{"compound": "WInO₄", "space_group": "#65", "system": "under biaxial strain of +2% in the (001) plane", "method": "vdW-DF-cx", "average volume per atom [Å3/atom]": 12.6}
{"compound": "RaCd₂P₂", "space_group": "#164", "method": "DFT-HSE06", "average volume per atom [Å3/atom]": 26.7}
{"compound": "Mn3CuN", "space_group": "P-4m2", "method": "SevenNet-0 (machine-learned potential)", "remark": "doubtful", "average volume per atom [Å3/atom]": 11.2}
{"compound": "CsInTe2", "space_group": "C2", "method": "SOGGA", "average volume per atom [Å3/atom]": 48.7, "expt.": "CsInTe2 (C2/c): volume = 42.56 Å³/atom (293 K, diffraction)"}
{"compound": "CdZn₃Se₄", "space_group": "#115", "system": "under biaxial strain of +1.5% in the (110) plane", "method": "DFT-PBEsol", "average volume per atom [Å3/atom]": 23.9}
{"compound": "TaNbW₂C₃", "space_group": "#160", "method": "SOGGA", "average volume per atom [Å3/atom]": 11.6}
{"compound": "CaScSe₂", "space_group": "#123", "method": "DFT-r2SCAN", "average volume per atom [Å3/atom]": 22.9}
{"compound": "Ga₃AlP₄", "space_group": "#160", "system": "-1.6% [0001] uniaxial strain", "method": "GFN1-xTB (tight binding)", "average volume per atom [Å3/atom]": 22.0}
{"compound": "NbPtPd₄", "space_group": "#10", "method": "DFT-r2SCAN", "average volume per atom [Å3/atom]": 15.3}
{"compound": "SrMgPO₄F", "space_group": "#15", "method": "DFT-PBEsol", "average volume per atom [Å3/atom]": 12.2}
{"compound": "Sr₂Au₂AsPO₈", "space_group": "#38", "method": "mBEEF", "average volume per atom [Å3/atom]": 15.1}
{"compound": "RuCu₃", "space_group": "#47", "method": "DFT (LDA)", "average volume per atom [Å3/atom]": 11.6}
{"compound": "Ca2As2O7", "space_group": "P-1", "method": "DFT-r2SCAN", "average volume per atom [Å3/atom]": 13.0}
{"compound": "CoCN₂", "space_group": "#194", "method": "optPBE-vdW", "average volume per atom [Å3/atom]": 9.1}
{"compound": "2H-VTe₂", "method": "BEEF-vdW", "average volume per atom [Å3/atom]": 27.4, "expt.": "VTe2 (C2/m): volume = 24.47 Å³/atom (diffraction)"}
{"compound": "NaRhF₆", "space_group": "#148", "system": "under biaxial strain of -0.8% in the (0001) plane", "method": "r²SCAN+D3(BJ)", "average volume per atom [Å3/atom]": 13.5}